First-principles data

Zn3Sb2O8 in C2/c by HSE06 hybrid DFT => theoretical minimum vertical gap between the valence and conduction bands 3.41 eV, theoretical E_g^SOC 3.41 eV
kesterite Cu₂BeSnSe₄, point defect Pdᵢ by r2SCAN, against HSE06's band edges => donor ionization energy 0.93 eV, trap depth of the deepest defect level, relative to the nearest band edge 0.27 eV
B4 Mo1 Ti3 W2 in Amm2 by r2SCAN meta-GGA (remark: −3.25 eV on another face) => OH adsorption energy (r2SCAN) -2.43 eV
1T-zirconium ditelluride by rev-vdW-DF2 => ΔH_f -0.90 eV per atom; vs lab value: formation enthalpy -294.1 kJ/mol (powder, 298.15 K, fluorine combustion calorimetry)
Hg5 La1 in P-62m by r2SCAN meta-GGA => bulk modulus K 51 GPa
MnP-type ZrTe in Pnma by r2SCAN meta-GGA => G 50 GPa, E 126 GPa
carbon dioxide in Cmce by r2SCAN+rVV10 => hole polaron level above the VBM 0.73 eV, E_ST (hole) 0.023 eV
SeOF2 in P21 by DD-r2SCANH with spin-orbit coupling => theoretical VBM–CBM gap 7.59 eV
Ge3 Na1 Sb1 Te5 in R3m by HSE06 hybrid DFT => theoretical minimum vertical gap between the valence and conduction bands 1.22 eV, theoretical E_g^SOC 0.78 eV
MgCu3 in Pmmn by r2SCAN meta-GGA => magnetic moment 0.00 μ_B/atom
Sr8Rh5 in Pm-3m by r2SCAN meta-GGA => average volume per atom 29.3 Å3/atom
Cu3 Ni1 in Cmmm by r2SCAN meta-GGA => ΔH_f 0.06 eV per atom
Ag1 Cd1 Ga1 Te3 in C222₁ by DD-RSH-CAM with spin-orbit coupling => theoretical VBM–CBM gap 1.35 eV
Zn4V2O9 in P21 by HSE06 hybrid DFT => theoretical VBM–CBM gap 3.99 eV
K1 S3 Tl1 Zr1 in P2₁/m by r2SCAN+rVV10 => lowest antisite pair formation energy 0.01 eV
Ge3Te4 in R-3m, (01-15) surface by r2SCAN+D4 => WF 4.60 eV
S6 Sn1 Ta3 in P6₃/mcm by r2SCAN meta-GGA => magnetic moment 0.00 μ_B/atom
MgTi4N2 in Cmcm by r2SCAN meta-GGA => G 99 GPa, E 245 GPa
Co7 Mo6 in R-3m by DFT (PBEsol) => mass per unit volume 10.28 g/cc, energy relative to the most stable decomposition products 8 meV atom⁻¹, Fermi-level density of states 0.95 per eV per atom
Al2 O5 Sn1 in Cmcm, point defect Pt_Al by the study of a defect (r2SCAN, against HSE06's band edges) => defect formation energy E_f (E_F at midgap, most favorable chemical potentials) 1.15 eV
alpha-cadmium phosphide by r2SCAN+rVV10 => bulk modulus K 63 GPa; vs lab value: bulk modulus 64.7 GPa (powder, 295 K, synchrotron X-ray diffraction in a diamond-anvil cell)
Co3 Si1 Y2 in R-3m, (20-25) surface plane, no spin by DFT (PBEsol) => surface energy σ 1.66 J m-2
Chevrel LiMo₆S₈, (21-31) surface plane by r2SCAN meta-GGA (remark: perhaps lowered by a distortion) => surface energy σ 0.53 J m-2
Cd1 Mg2 O3 in P-3m1 by evGW0 => theoretical VBM–CBM gap 4.60 eV